Calculated properties

tetragonal Ru₃Zn (P4/mmm) | DFT (r2SCAN) | lowest optical phonon at the zone centre (negative if imaginary): 146.2 cm⁻¹
tetragonal ordered In₀.₂Al₀.₈N (I4̄) | DFT-PBEsol | lowest optical phonon at the zone centre (negative if imaginary): 196.6 cm⁻¹ | mean electronic relative permittivity: 5.200 | mean lattice thermal conductivity at 300 K: 72.65 W/(m K) | lattice thermal conductivity across the c axis at 300 K: 75.04 W/(m K) | lattice thermal conductivity along the c axis at 300 K: 67.87 W/(m K) | mean lattice thermal conductivity at 300 K with a single isotope of each element: 72.87 W/(m K) [expt.: In0.2Al0.8N (alloy, P63mc): electronic permittivity 4.57 (film, in the basal plane, 300 K, spectroscopic ellipsometry)]
orthorhombic Na₂ZnO₂ (Ibam) | DFT (r2SCAN) | lowest optical phonon at the zone centre (negative if imaginary): -77.72 cm⁻¹ | mean electronic relative permittivity: 3.212 | long-wavelength refractive index (mean over directions): 1.792
LaMnGe (P4/nmm) | DFT-PBEsol | lowest optical phonon at the zone centre (negative if imaginary): 78.39 cm⁻¹
trigonal MoSiGe (P3₂12), at 3 GPa | DFT-PBEsol | lowest optical phonon at the zone centre (negative if imaginary): 151.7 cm⁻¹
tetragonal Sr₂InO₄ (I4/mmm) | DFT (r2SCAN) | lowest optical phonon at the zone centre (negative if imaginary): 61.72 cm⁻¹
rhombohedral BaCaCuIn (R3m) | PET-OMat-S (machine-learned potential) | lowest optical phonon at the zone centre (negative if imaginary): 61.47 cm⁻¹
monoclinic GaS (C2/m) | rVV10 | lowest optical phonon at the zone centre (negative if imaginary): 64.13 cm⁻¹
monoclinic Nb₂Ta (C2/m), uniaxial ε_[100] = +1.5%, ε⊥ = 0 | DFT (r2SCAN) | lowest optical phonon at the zone centre (negative if imaginary): 142.5 cm⁻¹
tetragonal Ag₂CuAsTe₄ (I4̄), ε_biax = -1% in the (110) plane | DFT-PBEsol | lowest optical phonon at the zone centre (negative if imaginary): 24.59 cm⁻¹
tetragonal Fe₂CoPtNi₂ (P4mm) | DFT-PBEsol | lowest optical phonon at the zone centre (negative if imaginary): 79.20 cm⁻¹
monoclinic ZrSe₂I₂ (C2/m) | vdW-DF2 | lowest optical phonon at the zone centre (negative if imaginary): 40.53 cm⁻¹
trigonal Zn₆SeTe₅ (P3m1) | DFT-PBEsol | lowest optical phonon at the zone centre (negative if imaginary): 26.22 cm⁻¹
InB4NAs4 (R3m) | DFT-PBEsol | lowest optical phonon at the zone centre (negative if imaginary): 63.63 cm⁻¹
orthorhombic NbZr₂C (Cmcm) | DFT (r2SCAN) | lowest optical phonon at the zone centre (negative if imaginary): 68.72 cm⁻¹
rhombohedral MgLa₂GeO₆ (R3̄), at 20 GPa | hybrid DFT (HSE06) | lowest optical phonon at the zone centre (negative if imaginary): 45.39 cm⁻¹
tetragonal TiSiC₂ (P4̄m2), uniaxial [100] strain of +2.4% | DFT-PBEsol | lowest optical phonon at the zone centre (negative if imaginary): 256.3 cm⁻¹ | mean lattice thermal conductivity at 300 K: 81.90 W/(m K) | lattice thermal conductivity across the c axis at 300 K: 97.38 W/(m K) | lattice thermal conductivity along the c axis at 300 K: 50.93 W/(m K) | mean lattice thermal conductivity at 300 K with a single isotope of each element: 89.15 W/(m K)
hexagonal SrRuZn (P6̄m2) | DFT-PBEsol | lowest optical phonon at the zone centre (negative if imaginary): 113.7 cm⁻¹ | resistivity from phonons at 300 K (in the basal plane): 25.26 μΩ cm | resistivity from phonons at 300 K (along c): 20.16 μΩ cm | electron-phonon coupling constant λ: 0.339 | electrons' mean free path at 300 K: 6.156 nm
monoclinic Ga₃AlN₃As (Pm) | DFT (r2SCAN) | lowest optical phonon at the zone centre (negative if imaginary): 68.05 cm⁻¹
tetragonal InPb (P4/mmm) | AM05 | lowest optical phonon at the zone centre (negative if imaginary): 45.98 cm⁻¹
hexagonal TaMo₂AlB₈ (P6/mmm) | PET-OMAD-S (machine-learned potential) | lowest optical phonon at the zone centre (negative if imaginary): 89.90 cm⁻¹
SO3 (P21/c), +3% biaxial strain in the (010) plane, other dimensions held | PET-OMAD-S+D3(BJ) (machine-learned potential) | lowest optical phonon at the zone centre (negative if imaginary): 34.19 cm⁻¹
orthorhombic Ti₂Nb₂CN₃ (Amm2) | DFT-PBEsol | lowest optical phonon at the zone centre (negative if imaginary): 182.8 cm⁻¹ | electron-phonon coupling constant λ: 0.695 | electrons' mean free path at 300 K: 2.456 nm
tetragonal ordered Zr₂Ge₀.₅Si₀.₅ (I422) | MACE-MPA-0 (machine-learned potential) | lowest optical phonon at the zone centre (negative if imaginary): 100.7 cm⁻¹